{"formula": "Ba₂HfTe₄", "sg": "P2₁/m, no. 11", "case": "neutral Hf vacancy, 28-atom simulation cell", "xc": "HISS", "theoretical maximum bandgap in the neighbourhood of the Fermi energy [eV]": 1.313, "total magnetic moment per cell [μB]": 2, "maximum local spin moment [μB]": 0.763}
{"formula": "Ti₃Si₅C₈", "sg": "R3m, no. 160", "case": "Ge dopant on a C site (site 5 of 8), x_Ge = 3.12%", "xc": "HSE06 hybrid DFT", "theoretical maximum bandgap in the neighbourhood of the Fermi energy [eV]": 0.435, "theoretical E_gap (HOMO-LUMO) [eV]": 0.435}
{"formula": "SnPt3S3Se5", "sg": "Pm", "xc": "HSE06+D3(BJ)", "theoretical maximum bandgap in the neighbourhood of the Fermi energy [eV]": 0.817, "theoretical E_gap (HOMO-LUMO) [eV]": 0.817}
{"formula": "Cs₄RhO₄", "sg": "I4/m, no. 87", "xc": "HSE06 hybrid DFT", "remark": "not the ground state", "theoretical maximum bandgap in the neighbourhood of the Fermi energy [eV]": 2.367, "theoretical E_gap (HOMO-LUMO) [eV]": 2.367, "maximum local spin moment [μB]": 1.550}
{"formula": "NaCrSe₂", "sg": "P-3m1, no. 164", "xc": "TASK", "theoretical maximum bandgap in the neighbourhood of the Fermi energy [eV]": 0.872, "theoretical E_gap (HOMO-LUMO) [eV]": 0.872}
{"formula": "GaAl₃P₂As₂", "sg": "P-4m2, no. 115", "case": "neutral Al-on-Ga antisite defect, 32-atom simulation cell", "xc": "DD-RSH-CAM", "theoretical maximum bandgap in the neighbourhood of the Fermi energy [eV]": 2.196, "theoretical E_gap (HOMO-LUMO) [eV]": 2.196}
{"formula": "BaSe₂S", "sg": "P-42₁m, no. 113", "xc": "GW (G₀W₀@HSE06)", "theoretical maximum bandgap in the neighbourhood of the Fermi energy [eV]": 2.577, "theoretical E_gap (HOMO-LUMO) [eV]": 2.577}
{"formula": "Al₂O₃", "sg": "Pm, no. 6", "case": "Cd dopant on an Al site (site 6 of 6), 1 out of 12", "xc": "r2SCAN meta-GGA", "theoretical maximum bandgap in the neighbourhood of the Fermi energy [eV]": 4.131, "theoretical E_gap (HOMO-LUMO) [eV]": 0.071, "experimental value": "undoped Al2O3 (phase not stated): band gap = 8.8 eV (direct)"}
{"formula": "Al₄P₂AsSb", "sg": "I-4, no. 82", "case": "neutral P vacancy (site 1 of 2), 40-atom simulation cell", "xc": "HSE06 hybrid DFT", "theoretical maximum bandgap in the neighbourhood of the Fermi energy [eV]": 0.605, "theoretical E_gap (HOMO-LUMO) [eV]": 0.189, "total magnetic moment per cell [μB]": 1, "maximum local spin moment [μB]": 0.038}
{"formula": "BaSiSe₃", "sg": "C2/m, no. 12", "case": "As dopant on a Se site (3-fold site), x_As = 16.7%", "xc": "PBEsol+D3(BJ)", "theoretical maximum bandgap in the neighbourhood of the Fermi energy [eV]": 1.390, "theoretical E_gap (HOMO-LUMO) [eV]": 0.000}
{"formula": "PbCd₃Se₃Te", "sg": "Pmm2, no. 25", "xc": "DD-r2SCANH", "theoretical maximum bandgap in the neighbourhood of the Fermi energy [eV]": 2.338, "theoretical E_gap (HOMO-LUMO) [eV]": 2.338}
{"formula": "K₂PdF₄", "sg": "P4/mmm, no. 123", "case": "neutral K vacancy, 28-atom simulation cell", "xc": "DFT-LDA", "theoretical maximum bandgap in the neighbourhood of the Fermi energy [eV]": 1.783, "theoretical E_gap (HOMO-LUMO) [eV]": 0.000}
{"formula": "EuCl₂", "sg": "Pnma, no. 62", "case": "neutral Cl vacancy (3-fold site), 24-atom simulation cell", "xc": "DD-r2SCANH", "theoretical maximum bandgap in the neighbourhood of the Fermi energy [eV]": 1.993, "theoretical E_gap (HOMO-LUMO) [eV]": 1.993, "total magnetic moment per cell [μB]": 57, "maximum local spin moment [μB]": 6.988}
{"formula": "Cd₂ZnS₂Te", "sg": "Cm, no. 8", "xc": "r2SCAN meta-GGA", "theoretical maximum bandgap in the neighbourhood of the Fermi energy [eV]": 0.981, "theoretical E_gap (HOMO-LUMO) [eV]": 0.981}
{"formula": "ZrS₃", "sg": "P2₁/m, no. 11", "case": "Ag dopant on a Zr site, 1 out of 8", "xc": "M05", "remark": "doubtful", "theoretical maximum bandgap in the neighbourhood of the Fermi energy [eV]": 1.140, "experimental value": "undoped ZrS3 (P21/m): band gap = 2.0 eV (roughly, at an unstated temperature)"}
{"formula": "CdZn₃O₄", "sg": "Pmm2, no. 25", "case": "Al dopant on a Zn site (site 2 of 2), 1 out of 12", "xc": "HSE06 hybrid DFT", "theoretical maximum bandgap in the neighbourhood of the Fermi energy [eV]": 1.683, "theoretical E_gap (HOMO-LUMO) [eV]": 0.000, "experimental value": "CdZn3O4 (alloy, P63mc): band gap = 2.46 eV (film, near-band-edge luminescence)"}